At the DFT-LDA level, W3TiC2Ge2 (space group P3m1) shows a cell volume per atom of 12.8 Å^3/atom.
According to HSE06 hybrid DFT, Mg₃Ga₂O₆ (space group R3m) has a cell volume per atom of 11.0 Å^3/atom.
At the r2SCAN+rVV10 level, SnO (space group Pca2₁) (uniaxial strain ∥ [100]: -1.5%) shows a cell volume per atom of 18.7 Å^3/atom. In the lab, unstrained SnO (P4/nmm) shows a volume of 17.46 Å³/atom (diffraction).
At the SevenNet-l3i5 (machine-learned potential) level, SbGaF₆ (space group R3̄) shows a cell volume per atom of 15.7 Å^3/atom.
At the WC level, VCu (space group P4/mmm) shows a cell volume per atom of 12.1 Å^3/atom.
At the PET-OMat-S (machine-learned potential) level, CoAu₃Al₄ (space group P3̄m1) shows a cell volume per atom of 17.6 Å^3/atom.
According to HSE06 hybrid DFT, Mg₂CuAlTe₄ (space group I4̄2m) has a cell volume per atom of 30.6 Å^3/atom.
According to PET-MAD-S 1.6 (machine-learned potential), HfCuGa₂ (space group Cmcm) (at 8 GPa) has a cell volume per atom of 14.8 Å^3/atom.